Calculated properties

r²SCAN0 predicts that monoclinic Ni₃Ta has a lattice constant a of 4.404 Å, a lattice constant b of 5.226 Å, a lattice constant c of 8.574 Å and a cell angle β of 99.37 degrees. As measured, it has a = 4.532, b = 5.125, c = 8.632 Å (quoted cell, on the paper's own axes).
RPBE gives sulvanite NbCu₃S₄ (space group P-43m) a volume of 22.4 Å³ per atom. When it is measured, the volume is 20.80 Å³/atom (294 K, diffraction).
PBEsol gives TlCr5Se8 (space group C2/m) a formation energy of -0.49 eV per atom.
vdW-DF3-opt2 gives YB₆ (space group Pm-3m) a volume of 9.7 Å³ per atom.
revPBE+D3 predicts that scheelite-type SrMoO4 (space group I41/a) (remark: of the electrons alone, at long wavelengths) has a refractive index of 1.89 and a birefringence of 0.00261. In the lab, it shows a refractive index of 1.91 (at 589 nm).
vdW-DF2 predicts that NaBO₂ (space group R-3c) has a formation energy of -2.52 eV per atom. Measurements on it find a formation enthalpy of -977 kJ/mol (298 K).
BLYP predicts that Nb₂Bi₂SrO₉ (space group Cmc2₁) has a volume of 15.2 Å³ per atom. Measurements on Nb2Bi2SrO9 (Cmc21) find a volume of 13.53 Å³/atom (diffraction).
HSE06+D3 gives CoP (space group Pnma) a bulk modulus of 229 GPa.
r²SCANh gives wurtzite-stannite CdCu₂SiS₄ a lattice constant a of 7.614 Å, a lattice constant b of 6.447 Å and a lattice constant c of 6.238 Å. In the lab, it shows a = 7.6, b = 6.48, c = 6.25 Å (diffraction, on the paper's own axes).
vdW-DF2 predicts that Mn₇SiO₁₂ (space group I4₁/acd) has a volume of 11.1 Å³ per atom. In experiments on Mn7SiO12 (I41/acd), the volume is 10.38 Å³/atom (diffraction).
LDA predicts that CoSb₃ skutterudite has a longitudinal speed of sound of 4.91 km/s, a transverse speed of sound of 2.89 km/s and a Debye temperature of 338 K. As measured, it has a longitudinal speed of sound of 4.59 km/s (skutterudite, 298 K, 99.5% dense), a transverse speed of sound of 2788 m/s (skutterudite, 298 K) and a Debye temperature of 307 K (skutterudite, 298 K, from elastic constants, 99.5% dense).
PBE0 predicts that Ga₂BaSi₂O₈ (space group C2/c) has a static dielectric constant of 7.9. When Ga2BaSi2O8 (phase not stated) is measured, the static permittivity is 7.6 (ceramic, at microwave frequency).
r²SCAN0 gives Heusler Pd2HfAl (space group Fm-3m) a lattice constant a of 6.368 Å. Experiment gives it a = 6.376 Å (L2_1 Heusler, polycrystal, powder XRD).
revPBE+D3 gives CuAl2-type Mn₂B a volume of 8.6 Å³ per atom. Measurements on it find a volume of 9.29 Å³/atom (diffraction).
BEEF-vdW, with its ensemble's spread predicts that α-Ta₂C (space group P-3m1) has a formation energy of -0.60 eV per atom. In the lab, Ta2C (P-3m1) shows a formation enthalpy of -200 kJ/mol (give or take 0.033, derived from data at 1,740 to 1,900 K, at 298 K, from equilibrium pressures of CO).
RPBE gives zinc-blende AlAs (space group F-43m) an elastic constant C33 of 100 GPa, an elastic constant C44 of 50.4 GPa and an elastic constant C66 of 50.4 GPa. When AlAs (F-43m) is measured, the C44 is 59.5 GPa (zinc blende, 300 K).
LDA gives KBH4 (space group P42/nmc) a lattice constant a of 4.503 Å and a lattice constant c of 6.330 Å. When it is measured, a = 4.684, c = 6.571 Å (diffraction).
B3LYP gives Cu3SbSe3 (space group Pnma) a volume of 23.1 Å³ per atom. When it is measured, the volume is 20.70 Å³/atom (diffraction).
BEEF-vdW gives CsCl-type LuPd (space group Pm-3m) a net magnetic moment of 0.00 μB per atom.
r2SCAN predicts that Sr(NO3)2 (space group Pa-3) has a cohesive energy of 4.33 eV per atom.
PBE0 predicts that Fe₂GeO₄ (space group Fd-3m) has a calculated band gap of 2.91 eV. In the lab, Fe2GeO4 (Fd-3m) shows an optical gap of 2.3 eV (spinel, single crystal, approximate, optical absorption edge).
r²SCANh gives hcp Tm (space group P6₃/mmc) a lattice constant a of 3.533 Å and a lattice constant c of 5.696 Å. As measured, it has a = 3.54 Å (hexagonal).
r²SCAN+D3 predicts that MnBr₂ (space group P-3m1) (remark: D3 may have made this false) has a formation energy of -1.25 eV per atom. Measurements on it find a formation enthalpy of -91 kcal/mol (298 K).
revPBE+D3 predicts that Ir₂S₃ (space group Pbcn) has a calculated least direct gap of 0.94 eV.
vdW-DF2 predicts that monoclinic GaTlSe₂ has a calculated least direct gap of 1.07 eV.
optB88-vdW predicts that ilmenite TiNiO₃ (space group R-3) (remark: without LO-TO splitting) has a highest zone-center phonon frequency of 655 cm⁻¹. As measured, it has a highest zone-centre phonon of 705 cm⁻¹ (powder, Raman spectroscopy).
RPA predicts that monoclinic KClO3 (space group P21/m) (on the r2SCAN structure) has a formation energy of -0.74 eV per atom. Experiment gives it a formation enthalpy of -391 kJ/mol, or -0.81 eV/atom (298 K).
vdW-DF2 gives rhombohedral TiF₃ a lattice constant a of 5.637 Å and a lattice constant c of 13.812 Å. Measurements on it find a = 5.434, c = 13.642 Å (diffraction).
AM05 gives Na₂B₈O₁₃ (space group P2₁/c) a volume of 11.2 Å³ per atom. Experimentally, Na2B8O13 (P21/c) has a volume of 10.70 Å³/atom (diffraction).
rVV10 gives Pd2HfIn (space group Fm-3m) a volume of 18.3 Å³ per atom.
OFR2 predicts that thiospinel Cr₂FeS₄ has a longitudinal speed of sound of 5.97 km/s, a transverse speed of sound of 3.16 km/s and a Debye temperature of 408 K. Experiment gives it a Debye temperature of 250 K (cubic spinel, Moessbauer Debye temperature, Moessbauer spectroscopy).
AM05 gives EuF2 (space group Fm-3m) a volume of 16.2 Å³ per atom. In experiments on it, the volume is 16.23 Å³/atom (diffraction).